First-principles data

| Formula | Symmetry | Case | Functional | Remark | Result | lab value |
|---|---|---|---|---|---|---|
| CuTaO3 | R-3c | - | vdW-DF2 | - | electron effective mass m* 0.60 m0 | - |
| Ta2NbN3 | P-6m2 | - | MACE-MPA-0 (machine-learned potential) | - | elastic stiffness constant C44 120.3 GPa | - |
| monoclinic AlGaO3 | Cm | +3% uniaxial strain along [001], other dimensions held | GLLB-SC | - | computed minimum vertical band gap 5.621 eV | AlGaO3 (alloy, R-3c): band gap 6.45 eV (film, XPS energy-loss onset) |
| AgLaNCl | R3m | - | WC | - | volume per atom 19.8 Å³/atom | - |
| monoclinic ordered Y3Ga0.5Al0.5N4 | C2/m | - | PET-MAD-S 1.6+D3(BJ) (machine-learned potential) | - | volume per atom 13.0 Å³/atom | - |
| Al2BiAs | P-4m2 | - | DFT (LDA) | - | Voigt–Reuss–Hill shear modulus 30.63 GPa; polycrystalline Young's modulus (Hill) 78.02 GPa; elastic stiffness constant C11 104.7 GPa; elastic stiffness constant C12 24.69 GPa; elastic stiffness constant C13 43.17 GPa; elastic stiffness constant C33 85.40 GPa | - |
| Mn6FeNi7 | P4/mmm | - | SevenNet-0 (machine-learned potential) | doubtful: it relaxed to a cell whose proportions differ from the given one's by over 8% | softest optical mode frequency at q = 0 (negative if unstable) 44.13 cm-1 | - |
| cubic strontium zirconium trioxide | Pm-3m | - | DFT (PBEsol) | - | electron effective mass m* 0.48 m0 | - |
| tetragonal AsBaCdF | P4/nmm | - | RPBE | - | volume per atom 25.3 Å³/atom | - |
| β-MnNi | - | - | DFT (LDA) | - | near-Fermi-level density of states (DOS, window half-width ≈ 0.2 eV) 1.059 states/eV per atom; average band velocity magnitude at E_F 3.003 10⁵ m/s; spin polarization ratio near the Fermi energy -28.73 %; largest single-site spin moment (m_max) 3.139 μ_B | - |
| cubic Al4NP3 | P-43m | - | SevenNet-l3i5 (machine-learned potential) | - | softest optical mode frequency at q = 0 (negative if unstable) 144.4 cm-1 | - |
| α-quartz germanium(IV) oxide | - | +1.5% uniaxial strain along [1-100] | DFT (PBEsol) | - | cell length a 5.038 Å; cell parameter along the c axis 5.678 Å; crystallographic density D_x 4.220 g/cm³; ⟨d_NN⟩ 1.752 Å; d_min(Ge–first shell) 1.751 Å; longest Ge–neighbour distance in the first coordination sphere 1.759 Å | unstrained GeO2 (hexagonal, P3121): density 4.25 g/cm³ (298 K); unstrained GeO2 (low-quartz structure, hexagonal, P3121): a = 4.97, c = 5.65 Å |
| rhombohedral ordered Mg0.5Zn0.5Se | R3m | - | DFT (PBEsol) | - | computed bandgap 1.70 eV | - |
| monoclinic NbO8Ru2W | P2/m | +0.8% biaxial strain in the (100) plane | PET-OMat-S (machine-learned potential) | doubtful: it relaxed to a cell whose proportions differ from the given one's by over 8% | volume per atom 11.5 Å³/atom | - |
| orthorhombic ordered AlSe0.5S0.5 | Pmn2_1 | - | GW (G0W0 from PBEsol) | - | computed bandgap 2.68 eV | - |
| hexagonal dinickel germanide | P6_3/mmc | at 15 GPa | PET-OMAD-S (machine-learned potential) | - | volume per atom 10.7 Å³/atom | - |
| lithium formate monohydrate (LiCH3O3) | - | -1.5% biaxial strain in the (001) plane | optB88-vdW | - | electron effective mass m* 2.81 m0 | - |
| tetragonal CoFe2MnNi8 | P4mm | - | vdW-DF-cx | doubtful: it includes the strain energy of another functional's geometry | formation enthalpy -0.07 eV atom⁻¹ | - |
| HfZr3N4 | C2/m | +2.4% uniaxial strain along [010] | LDA (VWN) | - | computed bandgap 0.00 eV | - |
| orthorhombic ordered MnP0.5As0.5 | Pmn2_1 | +1.5% biaxial strain in the (001) plane | DFT (PBE) | - | computed bandgap 0.00 eV | - |
| orthorhombic disodium metasilicate | Cmc2_1 | - | MACE-MPA-0 (machine-learned potential) | - | volume per atom 13.4 Å³/atom | volume 12.58 Å³/atom (diffraction) |
| tetragonal KLaO6Sn2 | P4/mmm | - | hybrid DFT (HSE06) | - | computed minimum vertical band gap 3.264 eV | - |
| trigonal ordered K0.75Na0.25Hg2 | P3m1 | - | PET-OMat-S (machine-learned potential) | - | Voigt–Reuss–Hill shear modulus 5.64 GPa; polycrystalline Young's modulus (Hill) 14.96 GPa; elastic stiffness constant C11 22.45 GPa; elastic stiffness constant C12 8.55 GPa; elastic stiffness constant C13 11.77 GPa; elastic stiffness constant C33 20.91 GPa | - |
| rhombohedral ordered Ga0.5Al0.5P | R3m | at 1.5 GPa | GFN1-xTB (tight binding) | - | volume per atom 21.5 Å³/atom | - |
| orthorhombic CoFeGa2 | Pmc2_1 | - | DFT (r2SCAN) | - | net magnetic moment μ 0.92 μ_B/atom | - |
| tetragonal NbO8ScSi2 | I-4m2 | - | DFT (r2SCAN) | doubtful: it includes the strain energy of another functional's geometry | formation enthalpy -3.14 eV atom⁻¹ | - |
| rhombohedral AlFeLa2O6 | R-3 | - | PBE+U | - | largest single-site spin moment (m_max) 4.179 μ_B | - |
| rhombohedral Cd5Sn | R32 | - | LAK | - | near-Fermi-level density of states (DOS, window half-width ≈ 0.2 eV) 0.372 states/eV per atom | - |
| alpha-gallium sesquioxide | R-3c | - | DFT (LDA) | - | volume per atom 9.7 Å³/atom | Ga2O3 (C2/m): volume 10.44 Å³/atom (273 K, diffraction) |
| monoclinic Ge2N4Si | Pm | +1% uniaxial strain along [010] | DFT (LDA) | - | volume per atom 11.5 Å³/atom | - |
| hexagonal Co9Mg2Sr | P6_3/mmc | - | DFT (PBE) | - | volume per atom 14.0 Å³/atom | - |
| beta-H2NiO2 | - | - | DFT (LDA) | - | net magnetic moment μ 0.40 μ_B/atom | - |